## MoPt$_2$ in Immm
EAM (force field) results
average volume per atom: 15 Å³/atom
lab value: volume 14.77 Å³/atom (diffraction)

## alpha-B in R-3m
PBEsol results
average volume per atom: 7 Å³/atom
lab value: volume 7.32 Å³/atom (diffraction)

## cuprite-type Ag$_2$O
WC results
average volume per atom: 18 Å³/atom
lab value: volume 17.50 Å³/atom (diffraction)

## MgAl in R-3m
MEAM (force field) results
average volume per atom: 20 Å³/atom

## Cd$_7$Ag in Fm-3m
r2SCAN results
average volume per atom: 21 Å³/atom

## SrFI in P4/nmm
SevenNet-0+D3(BJ) (machine-learned potential) results
average volume per atom: 27 Å³/atom

## VTa2NbO8 in Cmm2
PBE results
average volume per atom: 12 Å³/atom

## ScPd$_5$I$_2$ in I4/mmm
LDA results
average volume per atom: 20 Å³/atom

## FeCoNi$_2$ in Pmmm
PBEsol results
average volume per atom: 11 Å³/atom

## Zr$_2$NbSiN$_2$ in Cm
PBEsol results
average volume per atom: 15 Å³/atom

## GaHg in P2$_1$3
PET-OMat-S (machine-learned potential) results
average volume per atom: 23 Å³/atom

## IrNiSi in P-62m
r2SCAN results
average volume per atom: 12 Å³/atom

## BaCaHfSnO$_6$ in I-4
PBE results
average volume per atom: 14 Å³/atom

## YScAs$_2$ in P4/mmm
PBEsol results
average volume per atom: 22 Å³/atom

## β-quartz SiO$_2$
LDA results
average volume per atom: 14 Å³/atom
lab value: volume 13.23 Å³/atom (diffraction)

## Ga2O3 in Pbcn
PBE results
average volume per atom: 10 Å³/atom
lab value: Ga2O3 (C2/m): volume 10.44 Å³/atom (273 K, diffraction)

## SnO$_2$ in P3$_2$21
PBE results
average volume per atom: 18 Å³/atom
lab value: SnO2 (P42/mnm): volume 11.91 Å³/atom (diffraction)

## hcp Cd in P6$_3$/mmc
PET-OMat-S (machine-learned potential) results
average volume per atom: 23 Å³/atom
lab value: volume 21.59 Å³/atom (diffraction)

## BaSrZr2O6 in Imm2
SevenNet-l3i5 (machine-learned potential) results
average volume per atom: 15 Å³/atom

## RuAl$_2$N$_3$ in Pmmn
PBEsol results
average volume per atom: 9 Å³/atom

## zinc-blende CdTe
PBE results
average volume per atom: 36 Å³/atom
lab value: volume 34.01 Å³/atom (diffraction)

## MgZnSi$_2$N$_4$ in P2$_1$
SevenNet-l3i5 (machine-learned potential) results
average volume per atom: 11 Å³/atom

## Ga$_3$As$_2$Sb in Imm2
PBEsol results
average volume per atom: 25 Å³/atom

## CdGeO$_3$ in R-3c
LDA results
average volume per atom: 10 Å³/atom
lab value: CdGeO3 (C2/c): volume 13.41 Å³/atom (diffraction)